DFT results

Crystal, Space group, Case, Method, Remark, Result, observed
CoNbO4, C2/m, "(100) surface, 11.5 Å film", PBEsol+U, "doubtful: the cells may differ in a second way, such as a distortion that only some of them made, so their differences needn't come from the stated change", calculated min. direct gap 1.620 eV, -
orthorhombic Co2PdNi(110), "Pmmm, #47", film thickness 8.3 Å, PBEsol, -, surface energy 2.0 J/m², -
orthorhombic Ag2GeO3(100), "Pmmn, #59", film thickness 4.6 Å, r²SCAN, -, surface energy 0.9 J/m², -
Cs2HfS3, P21/m, "(010) surface, 3.9 Å film", PET-MAD-S 1.6 (machine-learned potential), -, surface energy 0.2 J/m², -
orthorhombic SiGe, "Pmc21, #26", "neutral missing Si atom (next to 2 Ge and 2 Si), 24-site supercell, μ_Ge at the Ge-rich limit", LDA, -, energy of formation 2.6 eV, -
tetragonal CePd2Ga2, "P4/nmm, #129", -, r²SCAN, -, net magnetic moment μ 0.2 μB/atom, -
hexagonal BiTaS4, "P-6m2, #187", "Ge substitutional on Bi, sublattice concentration 1/4", optB88-vdW, -, "near-Fermi-level density of states (DOS, window half-width ≈ 0.4 eV) 0.596 states/eV per atom", -
rhombohedral YAlO3, "R-3c, #167", -, PBE, -, V/N 10 Å^3/atom, YAlO3 (P63/mmc): volume = 12.34 Å³/atom (diffraction)
Au(111), -, film thickness 14.1 Å, PBE, doubtful: it includes the strain energy of another functional's geometry, surface energy 0.9 J/m², Au (Fm-3m): mean surface energy = 1.37 J/m² (measurement temperature uncertain)
tetragonal SnPbF4, "P4/mmm, #123", -, PBEsol, -, modulus of rigidity (Hill average) 22.98 GPa; E_VRH 62.80 GPa; highest Γ-point phonon frequency of the simulation cell 326.9 1/cm; VRH Poisson's ratio 0.366; v_L (polycrystal) 4.037 km/s; shear sound speed (polycrystalline) 1.854 km/s, -
β-Sn3N4, -, "Ge substitutional on N (site 2 of 2), sublattice concentration 1/16", HSEsol, doubtful, M_tot per cell 0.500 Bohr magnetons; maximum spin magnetic moment on a single atom 0.022 Bohr magnetons, -
TaS2, -, 2D slab, PBEsol, -, a 3.298 Å; thickness t measured between outermost atomic centres 3.118 Å, -
Ta2NbN3, P3, "Bi substituting for Nb (3-fold site), 1 in 6", r²SCAN, doubtful: it includes the strain energy of another functional's geometry, substitutional energy 5.8 eV, -
rhombohedral GaAl3N2As2, "R3m, #160", -, SCAN, -, "near-Fermi-level density of states (DOS, window half-width ≈ 0.4 eV) 0.136 states/eV per atom", -
rhombohedral GaAlP2(11-20), "R3m, #160", film thickness 9.6 Å, PBEsol, -, avg. NN distance r_NN 2.339 Å; film thickness (nucleus to nucleus) 8.116 Å; minimum interatomic distance 2.315 Å, -
chalcopyrite AgGaS2, I-42d, "(110) surface, 4.0 Å film", PBEsol, -, calculated energy gap 2.5 eV, bulk AgGaS2 (I-42d): band gap = 2.56 eV
tetragonal CsPbI2Cl, "P4/mmm, #123", -, PET-OMAD-S (machine-learned potential), -, V/N 44 Å^3/atom, -
tetragonal LiCoO2, "P4/mmm, #123", "F substitutional on O (next to 2 Co and 4 Li), F doping level: 12.5%", PBE, -, a 2.929 Å; lattice parameter c 3.915 Å; avg. dopant–NN distance (6 neighbors) 2.076 Å; volume change per atom 2.391 %, -
rutile SnO2, "P42/mnm, #136", "neutral interstitial Li atom, 24-site supercell, μ_Sn at the Sn-rich limit", PBE, doubtful: it includes the strain energy of another functional's geometry, energy of formation -0.7 eV, -
Cs4Cl3Br, Pmmm, "Te substituting for Br, 1 in 4", LDA, -, a 3.988 Å; b 5.765 Å; lattice parameter c 11.50 Å; avg. dopant–NN distance (8 neighbors) 3.632 Å; volume change per atom 1.636 %, -
stage-1 LiC6(10-10), -, film thickness 7.5 Å, MACE-MPA-0 (machine-learned potential), -, surface energy 3.7 J/m², -
alpha-TiCl3, "R-3, #148", -, PBE, -, net magnetic moment μ 0.2 μB/atom, -
monoclinic Au5CuSn6(100), "C2/m, #12", film thickness 6.6 Å, r²SCAN, doubtful: it includes the strain energy of another functional's geometry, surface energy 0.7 J/m², -
orthorhombic Cd2ZnTe3, "Cmc21, #36", -, bond-order (force field), -, V/N 32 Å^3/atom, -